Formula & Space group & Theory & Remark & Result & observed \\
\hline
Mg3Hg2Te5 & R3m & r2SCAN & - & density 5.359 g cm⁻³; avg. NN distance rNN 2.810 Å; cell parameter a 4.614 Å; c-axis lattice parameter 56.07 Å; avg. NN distance at the Mg site (4 neighbors) 2.804 Å & - \\
SnCs2Cl4I2 & I4/mmm & r2SCAN & - & density 3.912 g cm⁻³; avg. NN distance rNN 2.860 Å; cell parameter a 8.017 Å; c-axis lattice parameter 10.30 Å; nearest-neighbor distance averaged over Cl atoms 2.478 Å & - \\
Ca3Sr3GeS8 & R-3m & r2SCAN & - & density 3.043 g cm⁻³; avg. NN distance rNN 2.701 Å; cell parameter a 8.121 Å; c-axis lattice parameter 20.41 Å; avg. NN distance at the Ge site (6 neighbors) 2.493 Å & - \\
ordered ZnSn0.5Ge0.5As2 & I-4 & r2SCAN & - & density 5.401 g cm⁻³; avg. NN distance rNN 2.472 Å; cell parameter a 5.768 Å; c-axis lattice parameter 11.49 Å; avg. NN distance at the Zn site (4 neighbors) 2.461 Å & - \\
CuScY2 & P4mm & r2SCAN & - & density 4.755 g cm⁻³; avg. NN distance rNN 2.990 Å; cell parameter a 3.378 Å; c-axis lattice parameter 8.763 Å; avg. NN distance at the Cu site (12 neighbors) 3.066 Å & - \\
ordered Zn0.5Hg0.5O & C2/c & HSE06 & - & density 9.216 g cm⁻³; avg. NN distance rNN 2.009 Å; cell parameter a 12.55 Å; unit-cell edge length b 3.170 Å; c-axis lattice parameter 5.811 Å; conventional unit cell angle β 111.8 deg & - \\
ordered Cd0.2Mg0.8Se0.8Te0.2 & Imm2 & r2SCAN & - & density 3.865 g cm⁻³; avg. NN distance rNN 2.611 Å; cell parameter a 4.315 Å; unit-cell edge length b 4.315 Å; c-axis lattice parameter 30.14 Å; avg. NN distance at the Mg site (4 neighbors) 2.610 Å & - \\
CsInS2 & I4/mcm & r2SCAN & - & density 4.216 g cm⁻³; avg. NN distance rNN 2.752 Å; cell parameter a 8.410 Å; c-axis lattice parameter 6.947 Å; avg. NN distance at the Cs site (10 neighbors) 3.601 Å & - \\
Y2H2SOSe2 & Pm & r2SCAN & - & density 4.238 g cm⁻³; avg. NN distance rNN 1.932 Å; cell parameter a 5.691 Å; unit-cell edge length b 4.073 Å; c-axis lattice parameter 6.981 Å; conventional unit cell angle β 110.9 deg & - \\
GaKGeSeS3 & P1 & r2SCAN & - & density 3.053 g cm⁻³; avg. NN distance rNN 2.383 Å; cell parameter a 6.326 Å; unit-cell edge length b 6.376 Å; c-axis lattice parameter 6.450 Å; avg. NN distance at the K site (4 neighbors) 3.087 Å & - \\
HfN & P6_3/mmc & r2SCAN & - & density 13.89 g cm⁻³; cell parameter a 3.133 Å; avg. NN distance at the Hf site (6 neighbors) 2.259 Å & HfN (Fm-3m): density 14 g/cm³ \\
Ag4Pt3Pd & C222 & r2SCAN & - & density 14.48 g cm⁻³; avg. NN distance rNN 2.800 Å; cell parameter a 5.726 Å; unit-cell edge length b 7.859 Å; c-axis lattice parameter 5.725 Å; average bond length from Pd to its 12 closest atoms 2.837 Å & - \\
ordered AlGaTe0.5S0.5Se2 & Pm & r2SCAN+D3(BJ) & - & density 4.768 g cm⁻³; avg. NN distance rNN 2.422 Å; cell parameter a 6.518 Å; unit-cell edge length b 3.779 Å; c-axis lattice parameter 9.715 Å; conventional unit cell angle β 103.2 deg & - \\
NbHf3CN3 & P3m1 & r2SCAN & - & density 12.24 g cm⁻³; avg. NN distance rNN 2.231 Å; cell parameter a 3.127 Å; c-axis lattice parameter 10.94 Å; avg. NN distance at the Nb site (6 neighbors) 2.233 Å & - \\
MoSe3 & P6322 & r2SCAN & doubtful: the cell's symmetry or starting geometry may have kept it from a lower structure & density 5.919 g cm⁻³; avg. NN distance rNN 2.479 Å; cell parameter a 6.299 Å; c-axis lattice parameter 5.435 Å; avg. 1NN shell distance (Se site) 2.479 Å & - \\
Ni3La2P4 & P-4m2 & r2SCAN & - & density 6.397 g cm⁻³; avg. NN distance rNN 2.450 Å; cell parameter a 4.032 Å; c-axis lattice parameter 9.226 Å; avg. NN distance at the La site (15 neighbors) 3.109 Å & - \\
CdBeO2 & Pmc2_1 & r2SCAN & - & density 6.023 g cm⁻³; avg. NN distance rNN 1.793 Å; cell parameter a 2.989 Å; unit-cell edge length b 5.599 Å; c-axis lattice parameter 5.055 Å; shortest interatomic distance involving Cd 2.187 Å & - \\
Au3BaGe & I4mm & r2SCAN & - & density 11.34 g cm⁻³; avg. NN distance rNN 2.738 Å; cell parameter a 4.810 Å; c-axis lattice parameter 10.14 Å; avg. NN distance at the Ge site (5 neighbors) 2.576 Å & - \\
Al4Ge & I4/m & r2SCAN & - & density 3.673 g cm⁻³; avg. NN distance rNN 2.820 Å; cell parameter a 6.368 Å; c-axis lattice parameter 4.026 Å; avg. NN distance at the Ge site (12 neighbors) 2.853 Å & - \\
Sn3InAg4Sb4 & Pm & PBEsol & - & density 8.321 g cm⁻³; avg. NN distance rNN 2.937 Å; conventional unit cell angle β 90.01 deg; average bond length from In to its 15 closest atoms 3.403 Å; average bond length from Sn to its 15 closest atoms 3.408 Å & - \\
Au3FrS2 & P-3m1 & r2SCAN & - & density 7.870 g cm⁻³; avg. NN distance rNN 2.584 Å; cell parameter a 6.389 Å; c-axis lattice parameter 5.240 Å; avg. NN distance at the Au site (2 neighbors) 2.325 Å & - \\
Ga4MgP4S & R3m & r2SCAN & - & density 3.670 g cm⁻³; avg. NN distance rNN 2.362 Å; cell parameter a 3.871 Å; c-axis lattice parameter 48.03 Å; avg. NN distance at the Mg site (4 neighbors) 2.458 Å & - \\
HgAgCuGeS3Te & P1 & r2SCAN & - & density 5.925 g cm⁻³; avg. NN distance rNN 2.378 Å; cell parameter a 5.746 Å; unit-cell edge length b 5.858 Å; c-axis lattice parameter 6.828 Å; average bond length from Ag to its 4 closest atoms 2.608 Å & - \\
BiRbO2 & C2/c & r2SCAN & - & density 6.339 g cm⁻³; avg. NN distance rNN 2.272 Å; cell parameter a 8.091 Å; unit-cell edge length b 8.509 Å; c-axis lattice parameter 5.981 Å; conventional unit cell angle β 123.8 deg & a = 8.062, b = 8.389, c = 5.981 Å (single crystal, single-crystal diffraction, on the paper's own axes) \\
YTiNO2 & I212121 & r2SCAN & - & density 5.289 g cm⁻³; avg. NN distance rNN 2.031 Å; cell parameter a 5.460 Å; unit-cell edge length b 5.488 Å; c-axis lattice parameter 7.661 Å; avg. NN distance at the Y site (5 neighbors) 2.334 Å & - \\
CrV3B2 & Fmm2 & r2SCAN & - & density 6.207 g cm⁻³; avg. NN distance rNN 2.224 Å; cell parameter a 4.363 Å; unit-cell edge length b 7.420 Å; c-axis lattice parameter 7.485 Å; average bond length from Cr to its 15 closest atoms 2.586 Å & - \\
Sn3ZrS6Se2 & C2/m & r2SCAN & - & density 4.476 g cm⁻³; avg. NN distance rNN 2.601 Å; cell parameter a 12.83 Å; unit-cell edge length b 7.512 Å; c-axis lattice parameter 7.429 Å; conventional unit cell angle β 124.2 deg & - \\
Ga2Au5Cu & I4/mmm & r2SCAN & - & density 15.01 g cm⁻³; avg. NN distance rNN 2.774 Å; cell parameter a 6.367 Å; c-axis lattice parameter 6.486 Å; average bond length from Cu to its 12 closest atoms 2.911 Å; average bond length from Au to its 12 closest atoms 2.911 Å & - \\
RhBa & P6_3/mmc & r2SCAN & - & density 6.661 g cm⁻³; avg. NN distance rNN 2.875 Å; cell parameter a 5.318 Å; c-axis lattice parameter 4.891 Å; avg. NN distance at the Rh site (2 neighbors) 2.446 Å & - \\
InPd5 & Cmmm & r2SCAN & - & density 11.49 g cm⁻³; avg. NN distance rNN 2.774 Å; cell parameter a 3.949 Å; unit-cell edge length b 11.77 Å; c-axis lattice parameter 4.025 Å; avg. NN distance at the In site (12 neighbors) 2.810 Å & - \\
ZnSe & P4_2/mnm & r2SCAN & - & density 5.014 g cm⁻³; avg. NN distance rNN 2.428 Å; cell parameter a 6.889 Å; c-axis lattice parameter 4.029 Å; avg. NN distance at the Se site (4 neighbors) 2.458 Å & ZnSe (F-43m): density 5.266 g/cm³ \\
In2Ni & Fm-3m & r2SCAN & - & density 8.172 g cm⁻³; avg. NN distance rNN 2.670 Å; cell parameter a 6.165 Å; avg. NN distance at the Ni site (8 neighbors) 2.670 Å & - \\